Computed values

formula; symmetry; system; functional; remark; result; measured
TaTi6Sc; P-6m2, no. 187; -; PET-OMAD-S (machine-learned potential); -; c44 32.03 GPa; -
Al4RhPt3; R3, no. 146; -; MACE-MPA-0 (machine-learned potential); -; c44 81.39 GPa; -
ordered In0.4Ga0.6N; R3m, no. 160; -; GFN1-xTB (tight binding); -; c44 36.76 GPa; -
ordered In0.75Ga0.25As; P3m1, no. 156; -; r2SCAN; doubtful; "c44 24.99 GPa; Poisson's ratio (Voigt–Reuss–Hill average) 0.284; empirical Vickers hardness estimate 4.305 GPa; polycrystalline longitudinal elastic wave velocity vl 4.159 km/s; transverse sound velocity vt of the polycrystalline aggregate 2.283 km/s; elastic-constant Debye temperature TD 252.3 K"; -
Pt3InAgO8; R3m, no. 160; -; MACE-MPA-0+D3(BJ) (machine-learned potential); -; "c44 17.15 GPa; Poisson's ratio (Voigt–Reuss–Hill average) 0.383; polycrystalline longitudinal elastic wave velocity vl 4.156 km/s; transverse sound velocity vt of the polycrystalline aggregate 1.810 km/s; elastic-constant Debye temperature TD 259.6 K"; -
Tl2CuAgS4; I-4, no. 82; -; MACE-MPA-0 (machine-learned potential); -; "c44 20.61 GPa; Poisson's ratio (Voigt–Reuss–Hill average) 0.364; polycrystalline longitudinal elastic wave velocity vl 3.330 km/s; transverse sound velocity vt of the polycrystalline aggregate 1.540 km/s; elastic-constant Debye temperature TD 177.6 K"; -
WMg2B6; P6/mmm, no. 191; -; PET-OMat-S (machine-learned potential); -; c44 84.84 GPa; -
Ti2Nb3N5; I4/mmm, no. 139; -; PET-OMat-S (machine-learned potential); -; "c44 69.05 GPa; Poisson's ratio (Voigt–Reuss–Hill average) 0.314; polycrystalline longitudinal elastic wave velocity vl 7.926 km/s; transverse sound velocity vt of the polycrystalline aggregate 4.130 km/s; elastic-constant Debye temperature TD 627.7 K"; -
rock-salt tantalum carbide; -; -; PBE; -; "c44 176.2 GPa; Poisson's ratio (Voigt–Reuss–Hill average) 0.228; polycrystalline longitudinal elastic wave velocity vl 6.545 km/s; transverse sound velocity vt of the polycrystalline aggregate 3.883 km/s; elastic-constant Debye temperature TD 572.3 K"; C44 153 GPa (B1, single crystal, ultrasonics), Poisson's ratio 0.24 (298 K), Debye temperature 616 K (calorimetric, per gram-atom of alloy, low-temperature heat capacity)
Mg3CdZn2O6; P3m1; -; SevenNet-l3i5 (machine-learned potential); -; c44 32.99 GPa; -
rutile tin dioxide; -; rutile-type starting structure; LDA; -; c44 83.18 GPa; C44 103.1 GPa (single crystal, 300 K)
Al2PAs; R3m; -; GFN1-xTB (tight binding); -; "c44 29.46 GPa; Poisson's ratio (Voigt–Reuss–Hill average) 0.290; empirical Vickers hardness estimate 5.071 GPa; polycrystalline longitudinal elastic wave velocity vl 6.057 km/s; transverse sound velocity vt of the polycrystalline aggregate 3.294 km/s; elastic-constant Debye temperature TD 393.8 K"; -
VTa2C3; P-3m1, no. 164; -; PET-OMat-S (machine-learned potential); -; c44 216.3 GPa; -
Zn2PI; R3m, no. 160; -; PET-MAD-S 1.6+D3(BJ) (machine-learned potential); -; c44 9.54 GPa; -
NiCoIrAl3; P4mm; -; PET-OMat-S (machine-learned potential); -; c44 121.7 GPa; -
tungsten; Im-3m, no. 229; -; PBE; -; "c44 144.9 GPa; Poisson's ratio (Voigt–Reuss–Hill average) 0.290; polycrystalline longitudinal elastic wave velocity vl 5.176 km/s; transverse sound velocity vt of the polycrystalline aggregate 2.815 km/s; elastic-constant Debye temperature TD 370.2 K"; C44 151 GPa (bcc, single crystal, 298 K), Poisson's ratio 0.28 (polycrystal, 295 K), longitudinal speed of sound 5410 m/s (polycrystal, drawn), transverse speed of sound 2.873 km/s, Debye temperature 400 K (compiled low-temperature limit)